Computed values

HSE06 predicts that SrZnO2 (space group I-42d) has a net moment of 0.00 μB/atom. r2SCAN gives LiZn2VMoO8 (space group R3) an energy of formation of -2.12 eV/atom. r2SCAN predicts that Heusler Rh2MnPb has a largest atomic moment of 4.08 μB, a magnetisation of 0.91 T and a size of the spin polarisation at Fermi level of 58 %. In experiments on it, the saturation moment per atom is 1.03 μB (saturation magnetisation). r2SCAN predicts that the CaAl3(02-21) surface (space group R-3m) has a surface energy of 0.93 J/m2. a fit to the RPA's screening (on r²SCAN's bands) gives LaMgSiPS6 (space group R3) an inverse range of the screening of 1.23 Å⁻¹. r²SCAN+rVV10 gives TbMgRhIn3 (space group Pmma) a bulk modulus of 85 GPa. r2SCAN gives cubic perovskite CsSnF3 an energy of formation of -2.58 eV/atom. an optimally tuned hybrid (PBE-based) gives Li2CdSiSe4 (space group Pmn2_1) a tuned share of exact exchange at short range of 37.2 % and a spread of the Wannier function that it's tuned on of 2.15 Å². r2SCAN gives Cu2Se (space group P-3m1) an energy of formation of -0.11 eV/atom. As measured, Cu2Se (phase not stated) has a formation enthalpy of -59.4 kJ/mol (298 K). r2SCAN gives the CsRbSi4O9(12-30) surface (space group P6_3) a surface energy of 1.30 J/m2. r2SCAN gives interstitial H in MgCd2ZnTe4 (space group I-4) a binding energy of one added H atom of -1.82 eV, a volume that one added H atom takes up of 16.7 Å³ and a change of the cell's net moment with one H atom added of 1 μB. r2SCAN predicts that HfPtGa (space group F-43m) has an energy of formation of -0.90 eV/atom. r2SCAN gives Y6N7 (space group Cm) (remark: the magnetic order is undecided) a largest atomic moment of 0.22 μB, a magnetisation of 0.06 T, a size of the spin polarisation at Fermi level of 72 % and a lead of parallel spins over the best other order of 0.1 meV per magnetic atom. r²SCAN+D4 predicts that HfTe6 (space group Cmcm) has a net moment of 0.00 μB/atom. r²SCAN+rVV10 gives NH4Mo6S12·3NH3 (space group P1) a volume of 14.3 Å³/atom. r2SCAN gives the MgHf4N5(310) surface (space group I4/m) a surface energy of 1.66 J/m2. r²SCAN+rVV10 gives PbThCl6 (space group P-31c) a bulk modulus of 20 GPa. HSE06+D3 predicts that K2NaGaAs2 (space group Ibam) has a calculated band gap of 1.97 eV. r2SCAN gives CdInAlSnN4 (space group I-4) an energy of formation of -0.34 eV/atom. r²SCAN+rVV10 gives HgSbP (space group P3m1) a volume of 24.0 Å³/atom. LDA predicts that the Ir3Sn7(321) surface (space group Im-3m) has a surface energy of 1.05 J/m2. r2SCAN gives Sc14ThN15 (space group I4/m) a bulk modulus of 205 GPa. r²SCAN+rVV10 predicts that Sr6O5 (space group P-1) has a bulk modulus of 72 GPa. r²SCAN+rVV10 gives CsSi (space group I4_1/acd) a volume of 36.5 Å³/atom. In the lab, CsSi (P-43n) shows a volume of 38.53 Å³/atom (293 K, diffraction).